Calculated properties

crystal & space group & system & measured & functional & remark & calculated band gap [eV] \\
\hline
Cd3HgSeTe3 (010) surface & Cm & 4.5 Å film & - & HISS & - & 2.75 \\
Li2AgAsS4 & I-42m & - & - & sX-LDA & - & 2.44 \\
TiTaAlN & P-6m2 & - & - & GAM & - & 0.00 \\
IrSn4 & - & film with its surfaces parallel to the (100) planes, about 13 Å thick, with Ge for the outermost Sn & - & MVS & - & 0.00 \\
BaSe2 & C2/c & - & - & GGA-PBEsol & - & 0.54 \\
FeAsTe & P21/c & (100) surface, 11.2 Å film & - & EV93 & doubtful: the gap is so narrow that the bands may be crossed or inverted & 0.11 \\
HfZrTiS2Se4 & P-1 & - & - & r²SCAN & - & 0.38 \\
Mg2La8In (001) surface & C2/m & 15.2 Å film & - & rMS-RPBEl & - & 0.00 \\
W2Re3S6Se4 & Cm & - & - & rev-vdW-DF2 & - & 0.00 \\
Zn6S2Te3Se & P1 & - & - & HSE & - & 2.16 \\
MgPt2Al (110) surface & P4/mmm & 8.2 Å film & - & r²SCAN & - & 0.00 \\
BiO2 (001) surface & C2/c & 14.6 Å film & bulk BiO2 (C2/c): band gap 2.0 eV (powder) & r²SCAN & - & 0.00 \\
m-GaTe & - & - & band gap 1.8 eV (layered, 0 K) & PBE0@PBE & - & 2.14 \\
CaMgF4 & C2/c & (001) surface, 7.8 Å film & - & r²SCAN+D4 & - & 6.91 \\
TaMoSi & Pnma & (100) surface, 6.8 Å film & - & GGA-PBEsol & - & 0.00 \\
MgHfAs2 & R3m & (11-20) surface, 7.6 Å film & - & HSE & - & 0.49 \\
NiCr2S4 & C2/m & (001) surface, 10.3 Å film & - & PBEsol+DMFT & - & 0.00 \\
RhCo (10-10) surface & P-3m1 & 6.8 Å film & - & r²SCAN & - & 0.00 \\
BaAl2Te4 & P4/nbm & - & - & GGA-PBEsol & - & 1.41 \\
Sr2AgGe2 (010) surface & C2/m & 9.3 Å film & - & HISS & - & 0.00 \\
rock-salt ZnO (110) surface & - & 7.6 Å film & bulk ZnO (phase not stated): band gap 3.35 eV (bulk, listed as optical band gap) & HSE03 & - & 0.89 \\
AgInTiS3 & - & film with its surfaces parallel to the (010) planes, about 8 Å thick (on the ordered crystal's own axes), with Li for the outermost In & - & r²SCAN & - & 0.28 \\
Co2Pt & I4/mmm & (110) surface, 9.3 Å film & - & HISS & - & 0.00 \\
Sr4Sn2Bi5 & P2/m & - & - & HSE & - & 0.00 \\
Be4B & P4/nmm & (100) surface, 10.0 Å film & - & HSE & - & 0.00 \\
Mg2Cd2Zn2Se5S & C2 & - & - & HSE & - & 2.43 \\
Ti3In & - & film with its surfaces parallel to the (001) planes, about 10 Å thick ({10-10} on the underlying hexagonal axes) & - & MS1 & - & 0.00 \\
Ca2CuO2Cl2 (100) surface & I4/mmm & 9.6 Å film & bulk Ca2CuO2Cl2 (I4/mmm): band gap 2.0 eV (single crystal, 77 K, scanning tunnelling spectroscopy) & HSE & - & 0.00 \\
MgSc3Ir2 (110) surface & P4/mmm & 4.4 Å film & - & HSE & - & 0.00 \\
MnFe2PdNi2 & P4/mmm & - & - & BEEF-vdW & - & 0.00 \\
BaSrLaTaO6 & Cm & - & - & HSE & - & 5.19 \\
ZrO2 & C2/m & - & ZrO2 (phase not stated): band gap 5.68 eV & v2-sregTM & - & 4.61 \\